* CaDyScSe4 in No. 10: r2SCAN, quasi-harmonic to first order average linear CTE at 300 K (r2SCAN) 10.9 ppm/K, average linear thermal expansion coefficient from 300 to 1000 K calculated with r2SCAN 11.4 ppm/K, r2SCAN Grüneisen parameter γ at 300 K 1.071, thermal pressure coefficient αK_T at 300 K calculated with r²SCAN 1.55 MPa/K
* Ca3MoO6 in No. 14: r2SCAN, quasi-harmonic to first order average linear CTE at 300 K (r2SCAN) 9.65 ppm/K, average linear thermal expansion coefficient from 300 to 1000 K calculated with r2SCAN 11.1 ppm/K, r2SCAN Grüneisen parameter γ at 300 K 1.43, thermal pressure coefficient αK_T at 300 K calculated with r²SCAN 3.65 MPa/K
* clathrate-I Na4Si23: r2SCAN, quasi-harmonic to first order average linear CTE at 300 K (r2SCAN) 8.64 ppm/K, average linear thermal expansion coefficient from 300 to 1000 K calculated with r2SCAN 9.9 ppm/K, r2SCAN Grüneisen parameter γ at 300 K 1.17, thermal pressure coefficient αK_T at 300 K calculated with r²SCAN 2.11 MPa/K; vs observed: linear thermal expansion coefficient = 20 10⁻⁶/K (type I clathrate, 298 K), Grüneisen parameter = 2.68 (type I clathrate, 298 K)
* BeHg3Se4 in No. 121: r2SCAN, quasi-harmonic to first order average linear CTE at 300 K (r2SCAN) 7.1 ppm/K, average linear thermal expansion coefficient from 300 to 1000 K calculated with r2SCAN 7.8 ppm/K, r2SCAN Grüneisen parameter γ at 300 K 0.78, thermal pressure coefficient αK_T at 300 K calculated with r²SCAN 1.17 MPa/K
* RuSi2 in No. 64: r2SCAN, quasi-harmonic to first order average linear CTE at 300 K (r2SCAN) 6.4 ppm/K, average linear thermal expansion coefficient from 300 to 1000 K calculated with r2SCAN 7.3 ppm/K, r2SCAN Grüneisen parameter γ at 300 K 1.53, thermal pressure coefficient αK_T at 300 K calculated with r²SCAN 3.79 MPa/K
* ordered Ga0.5Al0.5Sb in No. 160: r2SCAN+rVV10, quasi-harmonic to first order average linear CTE at 300 K (r2SCAN) 5.4 ppm/K, average linear thermal expansion coefficient from 300 to 1000 K calculated with r2SCAN 5.9 ppm/K, r2SCAN Grüneisen parameter γ at 300 K 0.68, thermal pressure coefficient αK_T at 300 K calculated with r²SCAN 0.91 MPa/K
* 3C-silicon carbide in No. 216: r2SCAN, quasi-harmonic to first order average linear CTE at 300 K (r2SCAN) 2.46 ppm/K, average linear thermal expansion coefficient from 300 to 1000 K calculated with r2SCAN 4.3 ppm/K, r2SCAN Grüneisen parameter γ at 300 K 0.77, thermal pressure coefficient αK_T at 300 K calculated with r²SCAN 1.64 MPa/K; vs observed: linear thermal expansion coefficient = 4 10⁻⁶/K (β, polycrystal, 293 to 1273 K, CVD, theoretically dense); SiC (phase not stated): Grüneisen parameter = 0.76 (high-temperature value, thermal expansion)
* LaTi4Se8 in R-3m: r2SCAN, quasi-harmonic to first order average linear CTE at 300 K (r2SCAN) 15.9 ppm/K, average linear thermal expansion coefficient from 300 to 1000 K calculated with r2SCAN 16.3 ppm/K, r2SCAN Grüneisen parameter γ at 300 K 1.295, thermal pressure coefficient αK_T at 300 K calculated with r²SCAN 2.06 MPa/K
* niningerite (magnesium sulfide): r2SCAN+rVV10, quasi-harmonic to first order average linear CTE at 300 K (r2SCAN) 15.0 ppm/K, average linear thermal expansion coefficient from 300 to 1000 K calculated with r2SCAN 16.2 ppm/K, r2SCAN Grüneisen parameter γ at 300 K 1.69, thermal pressure coefficient αK_T at 300 K calculated with r²SCAN 3.58 MPa/K; vs observed: linear thermal expansion coefficient = 14.6 10⁻⁶/K (cubic)
* LiMgP in No. 215: r2SCAN, quasi-harmonic to first order average linear CTE at 300 K (r2SCAN) 17.04 ppm/K, average linear thermal expansion coefficient from 300 to 1000 K calculated with r2SCAN 18.9 ppm/K, r2SCAN Grüneisen parameter γ at 300 K 1.28, thermal pressure coefficient αK_T at 300 K calculated with r²SCAN 2.51 MPa/K
* As2CaMn2 in No. 164: r2SCAN, quasi-harmonic to first order average linear CTE at 300 K (r2SCAN) 12.8 ppm/K, average linear thermal expansion coefficient from 300 to 1000 K calculated with r2SCAN 13.4 ppm/K, r2SCAN Grüneisen parameter γ at 300 K 1.22, thermal pressure coefficient αK_T at 300 K calculated with r²SCAN 2.21 MPa/K
* AsPd2 in No. 36: r2SCAN, quasi-harmonic to first order average linear CTE at 300 K (r2SCAN) 7.25 ppm/K, average linear thermal expansion coefficient from 300 to 1000 K calculated with r2SCAN 7.6 ppm/K, r2SCAN Grüneisen parameter γ at 300 K 1.00, thermal pressure coefficient αK_T at 300 K calculated with r²SCAN 2.58 MPa/K
* Co2FeSn3 in No. 51: r2SCAN, quasi-harmonic to first order average linear CTE at 300 K (r2SCAN) 15.4 ppm/K, average linear thermal expansion coefficient from 300 to 1000 K calculated with r2SCAN 16.0 ppm/K, r2SCAN Grüneisen parameter γ at 300 K 1.97, thermal pressure coefficient αK_T at 300 K calculated with r²SCAN 4.48 MPa/K
* Ca2InPd2 in No. 15: r2SCAN, quasi-harmonic to first order average linear CTE at 300 K (r2SCAN) 14.7 ppm/K, average linear thermal expansion coefficient from 300 to 1000 K calculated with r2SCAN 15.2 ppm/K, r2SCAN Grüneisen parameter γ at 300 K 1.55, thermal pressure coefficient αK_T at 300 K calculated with r²SCAN 2.72 MPa/K
* MnP-type molybdenum monoarsenide: r2SCAN, quasi-harmonic to first order average linear CTE at 300 K (r2SCAN) 8.4 ppm/K, average linear thermal expansion coefficient from 300 to 1000 K calculated with r2SCAN 9.0 ppm/K, r2SCAN Grüneisen parameter γ at 300 K 1.80, thermal pressure coefficient αK_T at 300 K calculated with r²SCAN 4.31 MPa/K
* Pt2Sc2O7 in Fd-3m: r2SCAN, quasi-harmonic to first order average linear CTE at 300 K (r2SCAN) 7.3 ppm/K, average linear thermal expansion coefficient from 300 to 1000 K calculated with r2SCAN 8.8 ppm/K, r2SCAN Grüneisen parameter γ at 300 K 1.75, thermal pressure coefficient αK_T at 300 K calculated with r²SCAN 4.83 MPa/K, r2SCAN lattice thermal expansion coefficient (1/a)(da/dT) at 300 K 7.3 ppm/K, α_b (300 K, r2SCAN) 7.3 ppm/K
* dizirconium silicide in No. 140: r2SCAN, quasi-harmonic to first order average linear CTE at 300 K (r2SCAN) 7.1 ppm/K, average linear thermal expansion coefficient from 300 to 1000 K calculated with r2SCAN 7.7 ppm/K, r2SCAN Grüneisen parameter γ at 300 K 1.40, thermal pressure coefficient αK_T at 300 K calculated with r²SCAN 2.75 MPa/K
* Cr4GeSe8 in No. 216: r2SCAN, quasi-harmonic to first order average linear CTE at 300 K (r2SCAN) 11.0 ppm/K, average linear thermal expansion coefficient from 300 to 1000 K calculated with r2SCAN 11.5 ppm/K, r2SCAN Grüneisen parameter γ at 300 K 0.988, thermal pressure coefficient αK_T at 300 K calculated with r²SCAN 1.73 MPa/K
* SbSc3Te2 in No. 166: r2SCAN+rVV10, quasi-harmonic to first order average linear CTE at 300 K (r2SCAN) 11.7 ppm/K, average linear thermal expansion coefficient from 300 to 1000 K calculated with r2SCAN 12.4 ppm/K, r2SCAN Grüneisen parameter γ at 300 K 1.54, thermal pressure coefficient αK_T at 300 K calculated with r²SCAN 2.43 MPa/K
* Ge2IrLu2 in No. 12: r2SCAN, quasi-harmonic to first order average linear CTE at 300 K (r2SCAN) 9.7 ppm/K, average linear thermal expansion coefficient from 300 to 1000 K calculated with r2SCAN 10.0 ppm/K, r2SCAN Grüneisen parameter γ at 300 K 1.57, thermal pressure coefficient αK_T at 300 K calculated with r²SCAN 3.24 MPa/K
* barium yttrium oxide in No. 62: r2SCAN, quasi-harmonic to first order average linear CTE at 300 K (r2SCAN) 9.6 ppm/K, average linear thermal expansion coefficient from 300 to 1000 K calculated with r2SCAN 10.6 ppm/K, r2SCAN Grüneisen parameter γ at 300 K 1.55, thermal pressure coefficient αK_T at 300 K calculated with r²SCAN 3.47 MPa/K; vs observed: linear thermal expansion coefficient = 10.8 10⁻⁶/K (polycrystal, 88% dense, 300 to 1000 K, dilatometry)
* GeSY2 in No. 141: r2SCAN, quasi-harmonic to first order average linear CTE at 300 K (r2SCAN) 10.9 ppm/K, average linear thermal expansion coefficient from 300 to 1000 K calculated with r2SCAN 11.3 ppm/K, r2SCAN Grüneisen parameter γ at 300 K 1.52, thermal pressure coefficient αK_T at 300 K calculated with r²SCAN 2.52 MPa/K
* GeS4Zn2 in No. 121: r2SCAN+rVV10, quasi-harmonic to first order average linear CTE at 300 K (r2SCAN) 8.5 ppm/K, average linear thermal expansion coefficient from 300 to 1000 K calculated with r2SCAN 9.3 ppm/K, r2SCAN Grüneisen parameter γ at 300 K 0.70, thermal pressure coefficient αK_T at 300 K calculated with r²SCAN 1.24 MPa/K, r2SCAN lattice thermal expansion coefficient (1/a)(da/dT) at 300 K 11.5 ppm/K, α_b (300 K, r2SCAN) 11.5 ppm/K
* ordered Mg0.25Zn0.75Se in No. 121: r2SCAN, quasi-harmonic to first order average linear CTE at 300 K (r2SCAN) 7.4 ppm/K, average linear thermal expansion coefficient from 300 to 1000 K calculated with r2SCAN 8.0 ppm/K, r2SCAN Grüneisen parameter γ at 300 K 0.81, thermal pressure coefficient αK_T at 300 K calculated with r²SCAN 1.33 MPa/K